Simulation summary

MACE-MPA-0 (machine-learned potential) run on rhombohedral Te4O9 (R-3, No. 148), Mg replacing Te (6-fold site), substituted fraction x = 1/8 (remark: doubtful: it includes the strain energy of another functional's geometry) finished: substitution energy E_sub = 1.53 eV
optB88-vdW run on orthorhombic Ru3B (1 1 0) surface (Cmcm, No. 63), d_slab = 8.0 Å finished: near-Fermi-level density of states (DOS, window half-width ≈ 0.2 eV) = 1.093 states/eV per atom
HSE06 run on AcCuTeO6 (P312), (11-20) surface, 5.2 Å film finished: E_vac − E_CBM = 5.11 eV
HSEsol run on tetragonal ZnAgPO4 (1 0 0) surface (I-4, No. 82), d_slab = 7.7 Å finished: calculated smallest direct gap = 3.847 eV
optB88-vdW run on Hf2S3Te, sheet (remark: doubtful) finished: IP = 5.29 eV
r2SCAN+rVV10 run on Hf5Co4Pd (P4/mmm) finished: near-Fermi-level density of states (DOS, window half-width ≈ 0.2 eV) = 0.569 states/eV per atom, spin polarization P close to the Fermi level = 33.67 %, maximum spin magnetic moment on a single atom = 1.491 μB
HSE06 run on orthorhombic Sn2Pt3 (Pnma, No. 62) finished: calculated band-gap energy = 0.00 eV
PBEsol run on tetragonal IrNb (P4/mmm, No. 123) finished: atomic volume = 15.5 A^3/atom; vs expt.: volume 15.68 Å³/atom (diffraction)
r2SCAN run on orthorhombic Al2Cu5ZnCa4 (Amm2, No. 38) finished: mass density = 4.513 g/cm3, mean NN distance = 2.774 Å, cell length a = 8.525 Å, lattice constant b = 5.475 Å, c = 9.418 Å, mean interatomic distance between zinc and its 12 nearest neighbouring atoms = 2.937 Å
r2SCAN run on orthorhombic Mo4TaTi (Cmmm, No. 65), neutral Mo vacancy (site 2 of 2), periodic cell with 36 atoms finished: mean radial displacement of the defect's first coordination shell (positive outward) = -0.047 Å, maximum atomic displacement in the host lattice = 0.061 Å
HSE06 run on monoclinic Ga2Cu2STe3 (C2, No. 5), Cd replacing Cu, substituted fraction x = 1/8 finished: calculated maximum gap around the Fermi energy = 1.148 eV, calculated E_LUMO − E_HOMO = 0.000 eV
r2SCAN+D3(BJ) run on Sn2TeS6 (P-31m), sheet, 1 layer finished: cleaving energy = 0.28 J/m^2
MS0 run on orthorhombic AuMgO2 (Cmmm, No. 65) finished: E_f = -1.50 eV/atom
r2SCAN+D4 run on orthorhombic InLuO3 (Pnma, No. 62) finished: atomic volume = 12.5 A^3/atom
HSE06 run on monoclinic Al5InN4P2 (Cm, No. 8), neutral Al vacancy (site 5 of 5), 36-atom supercell, referenced to the pure elements (remark: doubtful: it includes the strain energy of another functional's geometry) finished: formation energy = 3.24 eV
v2-sregTM run on trigonal AlB3P2As2 (11-20) surface (P3m1, No. 156), d_slab = 5.1 Å finished: IP = 5.40 eV